First-principles data

Within DFT-PBE, NbMg14Ca in No. 187 ((0001) in-plane biaxial strain of -1.6%) is found to have a D(E) averaged from about 0.4 eV below to about 0.4 eV above E_F of 0.615 states/eV per atom.

Within DFT-PBEsol, Cu2GeTe3 in No. 9 is found to have an average of the 4 shortest interatomic distances from the Te site of 2.575 Å.

A 2D sheet of GeCrTe3 was studied in HSE03, where its magnetization M equals 0.60 μ_B/atom.

TiTaAl6 in C2/m was studied in PET-OMat-S (machine-learned potential), where its B_0 equals 118 GPa.

Within DFT-PBE, a sheet of PtS2 is found to have an ionization potential of 6.34 eV.

Within DFT-PBEsol, VZrTe8 in No. 89 is found to have a formation enthalpy of -0.39 eV per atom.

InScY6N8 in No. 12 was studied in PET-OMAD-S (machine-learned potential), where its formation enthalpy equals -1.63 eV per atom.

When unstrained WSi2 (I4/mmm) is measured, the density is 9.8 g/cm³. When unstrained WSi2 (tetragonal, I4/mmm) is measured, a = 3.212, c = 7.88 Å. Within DFT-PBE, tetragonal WSi2 in No. 139 ((001) in-plane biaxial strain of -1%) is found to have a unit-cell parameter a of 3.196 Å, a cell length c of 7.895 Å, a theoretical density of 9.884 g/cm³, a mean NN distance of 2.611 Å, a shortest W–neighbor distance in the first coordination shell of 2.611 Å and a distance from tungsten to the furthest atom in its first coordination sphere of 2.639 Å.

Within DFT-PBE, Co3LiO4 in No. 65 (at p = 20 GPa) is found to have a unit-cell parameter a of 5.541 Å, a b-axis length of 7.990 Å, a cell length c of 2.852 Å, a theoretical density of 6.516 g/cm³, a mean NN distance of 1.947 Å and an average of the 6 shortest interatomic distances from the Co site of 1.968 Å.

Experiment gives unstrained MoN (P63mc) a volume of 10.01 Å³/atom (diffraction). delta2-MoN ((11-20) in-plane biaxial strain of -1.6%) was studied in SevenNet-l3i5 (machine-learned potential), where its average volume per atom equals 10.1 Å3/atom.

A sheet of SnGeRhVTe6 was studied in MACE-MPA-0 (machine-learned potential), where its formation enthalpy equals -0.24 eV per atom.

Zn2MnMg3O6 in No. 156 was studied in MACE-MPA-0 (machine-learned potential) (remark: not the ground state), where its minimum optical phonon frequency ω_min at the Γ point (imaginary modes negative) equals 55.93 cm⁻¹.

Within DFT-PBEsol, a 2D sheet of ZrHf2S5Se is found to have a CBM depth below vacuum of 5.22 eV.

WVS4 in P-6m2 was studied in PBE+D3(BJ), where its D(E) averaged from about 0.2 eV below to about 0.2 eV above E_F equals 0.303 states/eV per atom, its spin polarization P close to the Fermi level equals -38.22 % and its largest single-site spin moment (m_max) equals 0.708 μ_B.

Within DFT-r2SCAN, Ni2LaGe2 in No. 139 is found to have an average volume per atom of 17.3 Å3/atom.

Within PBE+U, VSnLiO4 in No. 74 is found to have a calculated gap between occupied and unoccupied bands at the sampled k-points (may overestimate the band gap, reported as 0 below 0.1 eV) of 2.03 eV.

MoCrN2 in No. 25 was studied in DFT-PBEsol, where its average volume per atom equals 8.9 Å3/atom.

Within DFT-PBE, CaCN2 in R-3m (+2.4% uniaxial strain along [11-20]) is found to have an electron band mass of 0.62 mₑ.

Sn2Mn3V3 in No. 187 was studied in PET-OMat-S (machine-learned potential), where its formation enthalpy equals -0.01 eV per atom.

Within rev-vdW-DF2, CoNiI4 in C2/m (+3% biaxial strain in the (100) plane) is found to have a unit-cell parameter a of 12.81 Å, a b-axis length of 3.993 Å, a cell length c of 6.896 Å, a theoretical density of 5.994 g/cm³, a mean NN distance of 2.690 Å and a shortest Co–neighbor distance in the first coordination shell of 2.659 Å.

Within r2SCAN+rVV10, SnCdO2 in No. 129 is found to have an orientationally averaged effective hole mass (harmonic average) of 0.622 mₑ.

ReNa2Se4 in No. 189 was studied in MACE-MPA-0 (machine-learned potential) (remark: doubtful: it relaxed to a cell whose proportions differ from the given one's by over 8%), where its average volume per atom equals 23.6 Å3/atom.

AlB2-type HfB2 in No. 191 was studied in DFT (LDA), where its D(E) averaged from about 0.2 eV below to about 0.2 eV above E_F equals 0.102 states/eV per atom.

Within MACE-MPA-0 (machine-learned potential), TaYLa2O7 in No. 65 is found to have a B_0 of 140 GPa.